[GGA-PBE] TiTaCo6 (P4/mmm), -3% uniaxial strain along [100]: DOS within ~0.2 eV of EF = 1.094 states/eV per atom
[DFT-LDA] orthorhombic AgCu2Ni3Sn2 (Pmm2): DOS within ~0.2 eV of EF = 0.582 states/eV per atom
[DFT-LDA] AsTe (Fm-3m), +1% biaxial strain in the (001) plane: DOS within ~0.2 eV of EF = 0.520 states/eV per atom, ⟨vF⟩ = 15.03 10⁵ m/s, strain energy = 2.477 meV/atom, mean in-plane normal stress in the tension-positive convention = 1.708 GPa
[rev-vdW-DF2] HfSnTe4 (P-3m1): DOS within ~0.2 eV of EF = 0.361 states/eV per atom
[revPBE] tetragonal AuGd2Sn4 (P-4m2), [100] axis strained uniaxially by +2.4%: DOS within ~0.2 eV of EF = 0.454 states/eV per atom, spin polarization near the Fermi level = -6.20 %, maximum local spin moment = 7.125 μ_B
[GGA-PBEsol] rhombohedral Mo4Ti (R-3m), under an applied pressure of 6 GPa: DOS within ~0.2 eV of EF = 0.886 states/eV per atom
[rev-vdW-DF2] trigonal CMo2Nb2P3 (P3m1): DOS within ~0.2 eV of EF = 0.314 states/eV per atom
[vdW-DF-cx] orthorhombic Ba2Se3Te3Zr2 (Amm2): DOS within ~0.2 eV of EF = 0.237 states/eV per atom
[GGA-PBEsol] tetragonal Se5Ta2 (I4/mmm), lattice fixed to that of Ta2S5: DOS within ~0.2 eV of EF = 0.436 states/eV per atom
[GGA-PBE] orthorhombic CNNbTa (Pmm2), [010] axis strained uniaxially by +2%: DOS within ~0.2 eV of EF = 0.559 states/eV per atom, ⟨vF⟩ = 3.542 10⁵ m/s, strain energy = 6.174 meV/atom, stress along the uniaxial loading direction (positive for tension) = 8.728 GPa
[GGA-PBE] Zr6FeTe2 (P-62m), +3% uniaxial strain along [1-100]: DOS within ~0.2 eV of EF = 0.779 states/eV per atom
[GGA-PBEsol] double perovskite Ba2MnMoO6: DOS within ~0.2 eV of EF = 0.343 states/eV per atom, spin polarization near the Fermi level = 6.58 %, maximum local spin moment = 3.531 μ_B [lab value: ordered moment = 3.87 μB (for Mn, in a non-collinear model, at 1.5 K, by neutron diffraction, on a powder)]
[r2SCAN+rVV10] hexagonal GePt2 (P63/mmc), under an applied pressure of 15 GPa: DOS within ~0.2 eV of EF = 0.531 states/eV per atom
[GGA-PBE] hexagonal GeTi (P63/mmc): DOS within ~0.2 eV of EF = 0.291 states/eV per atom, ⟨vF⟩ = 3.052 10⁵ m/s, Hill-averaged shear modulus GH = 17.19 GPa, Hill-averaged Young's modulus = 48.17 GPa
[r2SCAN+SOC] orthorhombic AsB2In2Sb3 (Imm2), under an applied pressure of 0.5 GPa: DOS within ~0.2 eV of EF = 0.407 states/eV per atom
[GGA-PBE] ZrTeSe5 (Amm2): DOS within ~0.2 eV of EF = 0.478 states/eV per atom
[LDA (VWN)] TiSnTe4 (P2/m), +2% uniaxial strain along [010]: DOS within ~0.2 eV of EF = 0.584 states/eV per atom
[DFT-LDA] tetragonal indium arsenide (P4/nmm) (remark: doubtful): DOS within ~0.2 eV of EF = 0.195 states/eV per atom, ⟨vF⟩ = 4.986 10⁵ m/s
[WC] Sr2ZrRuO6 (C2/m), -0.8% uniaxial strain along [001]: DOS within ~0.2 eV of EF = 0.269 states/eV per atom, spin polarization near the Fermi level = -95.47 %, maximum local spin moment = 1.321 μ_B
[GGA-PBEsol] orthorhombic MoN2W (Imm2): DOS within ~0.2 eV of EF = 0.529 states/eV per atom, ⟨vF⟩ = 5.862 10⁵ m/s
[GGA-PBE] L10 FePd (P4/mmm): DOS within ~0.2 eV of EF = 0.688 states/eV per atom, spin polarization near the Fermi level = -58.95 %, maximum local spin moment = 2.933 μ_B, relative energy E_rel vs. the CuPt-type polymorph = -73.89 meV/atom [lab value: ordered moment = 3.01 μB (for Fe, extrapolated from room temperature to 0 K, by neutron diffraction)]
[GGA-PBE] orthorhombic CoMoNbRu (Pmmm), (001) biaxial strain, ε = -2.4%: DOS within ~0.2 eV of EF = 1.042 states/eV per atom, ⟨vF⟩ = 4.320 10⁵ m/s, mean in-plane normal stress in the tension-positive convention = -6.589 GPa
[GGA-PBEsol] A15 GaMo3, [001] axis strained uniaxially by +1.5%: DOS within ~0.2 eV of EF = 0.458 states/eV per atom
[r²SCAN] ZrTiSe4 (I-4m2): DOS within ~0.2 eV of EF = 0.159 states/eV per atom
[GGA-PBEsol] tetragonal Ag6InSi (P4/mmm), +1.5% biaxial (001) strain at constant perpendicular cell length: DOS within ~0.2 eV of EF = 0.297 states/eV per atom, strain energy = 4.832 meV/atom, mean in-plane normal stress in the tension-positive convention = 3.173 GPa
[WC] tetragonal AlNb (P4/mmm), lattice fixed to that of AlMn: DOS within ~0.2 eV of EF = 0.543 states/eV per atom
[GGA-PBE] Fe3Co3Mg2C2 (P4mm): DOS within ~0.2 eV of EF = 0.700 states/eV per atom, spin polarization near the Fermi level = -67.59 %, maximum local spin moment = 1.413 μ_B
[GGA-PBE] monoclinic GaInPSb (Pm), (001) biaxial strain, ε = +1.5%: DOS within ~0.2 eV of EF = 0.080 states/eV per atom, strain energy = 3.695 meV/atom, mean in-plane normal stress in the tension-positive convention = 1.418 GPa
[GGA-PBEsol] tetragonal AgBaIn2Ir (I4mm): DOS within ~0.2 eV of EF = 0.579 states/eV per atom
[GGA-PBEsol] orthorhombic As2Mg3P2Sb2 (Cmm2), [010] axis strained uniaxially by -0.5%: DOS within ~0.2 eV of EF = 0.254 states/eV per atom, strain energy = 0.089 meV/atom, stress along the uniaxial loading direction (positive for tension) = -0.158 GPa
[GGA-PBEsol] rhombohedral Cu4S2SeTe (R3m): DOS within ~0.2 eV of EF = 0.717 states/eV per atom
[GFN1-xTB (tight binding)] cubic tungsten trisulfide (Pm-3m): DOS within ~0.2 eV of EF = 0.404 states/eV per atom, ⟨vF⟩ = 2.758 10⁵ m/s, relative energy E_rel (reference: P4/nmm structure) = 24.24 meV/atom